Simulation summary

compound  space group  system  functional  remark  result  observed
(11-20)-oriented ZnCdO2 surface  P3m1  6.9 Å thick film  HSE03  -  calculated Eg (direct) 1.994 eV  -
(10-10)-oriented NbTa2C3 surface  P-3m1  8.2 Å thick film  LDA  doubtful: it includes the strain energy of another functional's geometry  specific surface energy 3.79 J/m^2  -
Sn2Hf2S7Te  Cm  Sc dopant on a Hf site (Sc_Hf), site fraction 1/4  r²SCAN  -  substitution energy 0.32 eV  -
(110)-oriented AlGaNiRu surface  P4mm  8.4 Å thick film  PBEsol  -  DOS within ~0.2 eV of EF 0.553 states/eV per atom  -
TiC  -  (001) film, t ≈ 11 Å, outermost Ti atoms replaced with Nb  PBEsol  -  calculated Eg 0.00 eV  -
BiSbSe2Te  P2/m  -  PBEsol+D3(BJ)  doubtful: it includes the strain energy of another functional's geometry  enthalpy of formation -0.26 eV/atom  -
MnNiTi2O6  R3  -  PET-OMat-S (machine-learned potential)  not the ground state  largest normal-mode wavenumber at the simulation cell's Brillouin-zone center 748.4 cm-1; energy of mixing ΔE_mix (reference states: MnTiO3 and NiTiO3, both in space group R3c) 5.471 meV/atom  -
SnSi4C5  P3m1  neutral Si-on-Sn antisite (Si_Sn), 40-atom supercell  PBE  -  average nearest-neighbor outward relaxation at the defect site -0.188 angstrom; max. displacement of host atoms 0.242 angstrom  -
(010)-oriented InYB2N4 surface  Cm  7.2 Å thick film  r²SCAN  -  IP 4.35 eV  -
K2SeS2  Cmc21  -  PBE+D4  doubtful: it includes the strain energy of another functional's geometry  enthalpy of formation -0.85 eV/atom  -
fluorite-type CoSi2  Fm-3m  (110) surface, 5.6 Å film  PBE  -  vacuum work function 4.88 eV  CoSi2 (Fm-3m): work function 4.62 eV (polycrystal)
Ge2SeTe  P21/m  sheet, 1 layer thick  HSE06@PBE  -  calculated Eg (direct) 0.957 eV  -
HfZrS2Te2  P3m1  -  PBE+D3(BJ)  -  elastic stiffness c33 42.31 GPa; elastic stiffness c44 13.31 GPa  -
RuTiTaHfO8  P-1  -  r²SCAN  -  enthalpy of formation -2.89 eV/atom  -
wurtzite AlN  -  -  HSE06+D3(BJ)  -  calculated Eg (direct) 5.487 eV  band gap 6.2 eV (2H, 300 K)
Re2MoO9  Cmmm  neutral Re vacancy, 24-atom cell  PBEsol  -  DOS within ~0.4 eV of EF 0.311 states/eV per atom  -
(100)-oriented Cr2AsSb surface  Pmn21  5.5 Å thick film  PET-OMat-S (machine-learned potential)  -  specific surface energy 1.12 J/m^2  -
In3PAsSb  Imm2  (010) surface, 8.9 Å film  MACE-MPA-0 (machine-learned potential)  -  specific surface energy 0.43 J/m^2  -
rhombohedral Sb  R-3m  (11-20) surface, 10.9 Å film  PBE  -  avg. NN distance rNN 2.854 angstrom; separation of the film's two opposite outermost atomic planes 8.439 angstrom; minimum interatomic distance 2.760 angstrom  -
(11-20)-oriented Ga2NAs surface  R3m  5.4 Å thick film  r²SCAN  -  IP 5.15 eV  -
CdMnTe2  P-3m1  (11-20) surface, 4.1 Å film  PBEsol  -  IP 5.11 eV  -
(11-20)-oriented NiAuSb2 surface  P-3m1  6.3 Å thick film  optB88-vdW  doubtful: it includes the strain energy of another functional's geometry  specific surface energy 0.89 J/m^2  -
Mn  Im-3m  -  SevenNet-0 (machine-learned potential)  -  average volume per atom 11.0 Å3/atom  Mn (I-43m): volume 12.21 Å³/atom (298 K, diffraction)
alpha-GeSe  -  sheet, 2L  rev-vdW-DF2  doubtful  energy of cleavage 0.47 J/m^2  -
WK2O4  C2/m  neutral vacant O site (Va_O) (site 1 of 3), 28-atom supercell, referenced to the pure elements  PBEsol  -  ΔEf 4.92 eV  -
HfCoNiSi2  I-4m2  -  PET-OMat-S (machine-learned potential)  -  G_VRH 81.41 GPa; Young's modulus (Voigt–Reuss–Hill average) 212.0 GPa; elastic stiffness c11 252.9 GPa; elastic stiffness c12 124.1 GPa; elastic stiffness c13 145.8 GPa; elastic stiffness c33 276.1 GPa  -
ferroelectric LiTaO3  R3c  (11-20) surface, 7.8 Å film  vdW-DF  doubtful: it includes the strain energy of another functional's geometry  specific surface energy 1.38 J/m^2  -
(010)-oriented AlGa2P3 surface  Imm2  5.8 Å thick film  LDA  -  electron affinity (EA) 5.37 eV  -
(110)-oriented ZnPtY2 surface  P4/mmm  10.1 Å thick film  PBE  -  DOS within ~0.2 eV of EF 0.814 states/eV per atom  -
GeHfSiN4  Pm  -  PET-OMAD-S (machine-learned potential)  -  G_VRH 55.93 GPa; Young's modulus (Voigt–Reuss–Hill average) 152.4 GPa; largest normal-mode wavenumber at the simulation cell's Brillouin-zone center 968.2 cm-1; Poisson's ratio νH in the Hill approximation 0.362; longitudinal sound speed in the polycrystalline material 6.482 km/s; vt (polycrystal) 3.014 km/s  -
(100)-oriented ZnMg5O6 surface  C2/m  6.4 Å thick film  PBE  -  specific surface energy 0.88 J/m^2  -
C15 Ni2Hf  Fd-3m  Pd dopant on a Ni site (Pd_Ni), site fraction 1/16  PBE  -  unit cell dimension a 6.960 angstrom; average distance from the dopant site to its 6 nearest neighbors 2.527 angstrom; atomic volume change ΔΩ/Ω0 1.693 %  -